Q: What does GGA-PBE give for C3 Nb1 Ta2 (P-3m1)?
A: The DOS within ~0.4 eV of EF is 0.314 states/eV per atom.

Task: estimate the GGA-PBE result for Cu (Fm-3m).
Answer: lattice parameter along the a axis 3.633 Å, crystal density 8.802 g/cm^3, mean NN distance 2.569 Å and mean bond length at the Cu site for 12-fold coordination 2.569 Å
Experimentally, it has a = 3.6 Å and a density of 8.933 g/cm³ (fcc, 293 K, X-ray).

Task: estimate the RPBE+D3 result for a two-dimensional (2D) nanosheet of Bi1 Sb1 Se1 Te2 (R3m) (2 monolayers) (remark: doubtful).
Answer: electron affinity 4.38 eV

Q: What does PET-OMAD-S (machine-learned potential) give for Bi1 Ga3 In1 P1 Sb2 (Cm)?
A: The G_VRH is 22.85 GPa, the Hill Young's modulus EH is 59.37 GPa, the highest phonon frequency at q = 0 for the cell used in the calculation is 294.5 cm-1, the ΔH_mix relative to InGa3PSb3 (R3m) and InGa3PBi3 (R3m) is 3.777 meV atom⁻¹, the isotropic Poisson ratio (VRH) is 0.299 and the vL (polycrystal) is 3.669 km/s.

Q: What does GGA-PBEsol give for neutral interstitial arsenic (As(i)) in As2 In6 P3 Sb1 (P1) (24-atom supercell, referenced to the pure elements) (remark: doubtful)?
A: The defect formation enthalpy ΔHf is 2.45 eV.

Task: estimate the GGA-PBEsol result for the Br6 Os1 Rb2(111) surface (Fm-3m) (6.0 Å thick).
Answer: surface energy γ 0.07 J/m2

Task: estimate the r²SCAN result for the Pb3 S5 Sn2(010) surface (C2/m) (11.7 Å thick).
Answer: surface energy γ 0.07 J/m2

Q: What does r²SCAN give for Ba1 Mn1 O6 Sn1 Sr1 (P3m1)?
A: The largest atomic spin magnetic moment is 2.888 Bohr magnetons.

Q: What does DFT-LDA give for the (110) surface of NbCo2Al (P4/mmm) (7.8 Å film)?
A: The DOS within ~0.2 eV of EF is 1.110 states/eV per atom.

Task: estimate the DFT-LDA result for a neutral missing gallium atom (v(Ga)) (site 3 of 4) in ordered Ga0.8Al0.2P0.8As0.2 (Cm) (30-atom supercell, referenced to the pure elements) (remark: doubtful: it includes the strain energy of another functional's geometry).
Answer: defect formation enthalpy ΔHf 4.58 eV

Task: estimate the GGA-PBEsol result for fluorine substituting for nitrogen (F(N)) (next to 3 Ti and 3 Zr) in N3 Ti1 Zr2 (P-3m1) (16.7% F substitution) (remark: doubtful).
Answer: relative variation of the volume per atom 14.74 %

Task: estimate the DFT-LDA result for the neutral copper interstitial (Cu(i)) in 4H-ZnS (S-rich environment, 32 atoms per supercell) (remark: doubtful: it includes the strain energy of another functional's geometry).
Answer: defect formation enthalpy ΔHf 3.09 eV

Task: estimate the PBE0@PBE result for the S2 Sn1(001) surface (Fd-3m) (7.9 Å thick).
Answer: electron affinity 4.46 eV
When S2 Sn1 (2H polytype, hexagonal layered, P-3m1) is measured, the electron affinity is 4.16 eV (single crystal, (001) face, 300 K, IPES and XPS secondary electron cut-off).

Task: estimate the HSE result for ordered Hf0.5Zr0.5S2 (C2/m).
Answer: calculated lowest direct bandgap 1.508 eV

Task: estimate the r²SCAN+D3(BJ) result for As substituting for Te (site 5 of 5) in Sb6SeTe8 (Cm) (12.5% As).
Answer: lattice parameter along the a axis 7.357 Å, lattice constant b 12.58 Å, lattice parameter c 10.28 Å, avg. dopant–NN distance (6 neighbors) 2.978 Å and relative variation of the volume per atom -4.130 %

Task: estimate the GGA-PBEsol result for the Ag1 Cl2 Li1(11-20) surface (R-3m) (7.4 Å thick).
Answer: electron affinity 3.33 eV